Calculated properties

Within DFT (r2SCAN), willemite-II Si3N4 (I-43d) is found to have an orientationally averaged electronic relative permittivity ε_r,∞ of 4.386. Experimentally, Si3N4 (P63/m) has an electronic permittivity of 4.

InGaAlP3 (P3m1, no. 156) (+1% (0001) biaxial strain) was studied in DFT-PBEsol (remark: doubtful), where its orientationally averaged electronic relative permittivity ε_r,∞ equals 10.15 and its n_avg (long-wavelength limit, mean over directions) equals 3.186.

titanium orthosilicate (TiSiO4) (Cmmm, no. 65) (+1.6% (001) biaxial strain) was studied in DFT-PBE (remark: doubtful), where its orientationally averaged electronic relative permittivity ε_r,∞ equals 5.797.

zinc-blende CdS (F-43m) was studied in DFT-PBEsol (remark: doubtful), where its orientationally averaged electronic relative permittivity ε_r,∞ equals 6.582. When it is measured, the electronic permittivity is 5.27 (zincblende).

Within DFT (LDA), hafnium oxide (HfO2) (P42/nmc, no. 137) is found to have an orientationally averaged electronic relative permittivity ε_r,∞ of 5.016. In the lab, HfO2 (phase not stated) shows an electronic permittivity of 4 (refractive index squared).

sodium bismuth sulfide (NaBiS2) (R-3m, no. 166) was studied in r²SCAN+D3(BJ)-ATM, where its orientationally averaged electronic relative permittivity ε_r,∞ equals 7.613.

rock salt aluminum nitride was studied in DFT-PBEsol, where its orientationally averaged electronic relative permittivity ε_r,∞ equals 5.154, its n_avg (long-wavelength limit, mean over directions) equals 2.270 and its Δn (n_e − n_o) equals 0.000. When AlN (P63mc) is measured, the electronic permittivity is 4.6 and the refractive index is 2.19 (at 589 nm).

Within PBE+D2, ScIn3N4 (P-43m, no. 215) (remark: doubtful) is found to have an orientationally averaged electronic relative permittivity ε_r,∞ of 7.273 and a n_avg (long-wavelength limit, mean over directions) of 2.697.

Within PBE+D3(BJ), fluorite-type mercuric fluoride (external pressure of 2.5 GPa) (remark: doubtful) is found to have an orientationally averaged electronic relative permittivity ε_r,∞ of 3.814 and a n_avg (long-wavelength limit, mean over directions) of 1.953.

h-scandium nitride was studied in DFT-PBE (remark: doubtful), where its orientationally averaged electronic relative permittivity ε_r,∞ equals 8.149 and its n_avg (long-wavelength limit, mean over directions) equals 2.855. Experiment gives ScN (Fm-3m) an electronic permittivity of 8.3 (film, spectroscopic ellipsometry) and a refractive index of 2.46.

CsTlHBr (P4mm, no. 99) was studied in DFT-PBE, where its orientationally averaged electronic relative permittivity ε_r,∞ equals 3.586.

SnCdS2 (Cm, no. 8) (with the lattice vectors of SnZnS2) was studied in PBE+D3(BJ) (remark: doubtful), where its orientationally averaged electronic relative permittivity ε_r,∞ equals 11.31 and its n_avg (long-wavelength limit, mean over directions) equals 3.363.

Within DFT-PBEsol, beta-sodium disulfide (biaxially strained by +3% in the (11-20) plane, cell otherwise fixed) (remark: doubtful) is found to have an orientationally averaged electronic relative permittivity ε_r,∞ of 4.163 and a n_avg (long-wavelength limit, mean over directions) of 2.040.

YAgTe2 (P-421m, no. 113) was studied in DFT-PBEsol (remark: doubtful), where its orientationally averaged electronic relative permittivity ε_r,∞ equals 12.14 and its n_avg (long-wavelength limit, mean over directions) equals 3.485.

MgCdSe2 (R3m, no. 160) was studied in DFT-PBE (remark: doubtful), where its orientationally averaged electronic relative permittivity ε_r,∞ equals 5.922 and its n_avg (long-wavelength limit, mean over directions) equals 2.434.

K2TaNbO6 (Fm-3m, no. 225) was studied in DFT-PBEsol, where its orientationally averaged electronic relative permittivity ε_r,∞ equals 5.869, its n_avg (long-wavelength limit, mean over directions) equals 2.423 and its Δn (n_e − n_o) equals 0.000. In the lab, KTa0.5Nb0.5O3 (alloy) shows a refractive index of 2.275 (film, at 488 nm).

thallium lead iodide (TlPbI3) (Cmcm, no. 63) was studied in DFT-PBEsol, where its orientationally averaged electronic relative permittivity ε_r,∞ equals 7.110 and its n_avg (long-wavelength limit, mean over directions) equals 2.667.

Within DFT-PBE, O3-sodium cobalt oxide (external pressure of 15 GPa) (remark: doubtful) is found to have an orientationally averaged electronic relative permittivity ε_r,∞ of 7.466 and a n_avg (long-wavelength limit, mean over directions) of 2.732.

marcasite-type OsP2 (Pnnm) (+1.6% uniaxial strain along [010], other dimensions held) was studied in DFT (r2SCAN) (remark: doubtful), where its orientationally averaged electronic relative permittivity ε_r,∞ equals 16.19 and its n_avg (long-wavelength limit, mean over directions) equals 4.023.

Within DFT-PBE, RbCl (Pm-3m) is found to have an orientationally averaged electronic relative permittivity ε_r,∞ of 2.698. Experiment gives RbCl (NaCl structure, Fm-3m) an electronic permittivity of 2.19 (square of refractive index).

Within DFT-PBEsol, Cd2InVO6 (C2/m, no. 12) (remark: doubtful) is found to have an orientationally averaged electronic relative permittivity ε_r,∞ of 8.344 and a n_avg (long-wavelength limit, mean over directions) of 2.889.

Within DFT-PBEsol, GeZrO4 (P-4m2, no. 115) (remark: doubtful) is found to have an orientationally averaged electronic relative permittivity ε_r,∞ of 6.072 and a n_avg (long-wavelength limit, mean over directions) of 2.464.

Within DFT-PBE, 2H-SiC (P63mc) (+2.4% uniaxial strain along [1-100]) is found to have an orientationally averaged electronic relative permittivity ε_r,∞ of 7.068. In experiments on unstrained SiC (P63mc), the electronic permittivity is 6.51 (in the basal plane, long-wavelength limit of Cauchy fit to measured indices).

SnPt2S6 (P-31m, no. 162) (+2% (0001) biaxial strain) was studied in PBE+D3(BJ) (remark: doubtful), where its orientationally averaged electronic relative permittivity ε_r,∞ equals 12.03 and its n_avg (long-wavelength limit, mean over directions) equals 3.469.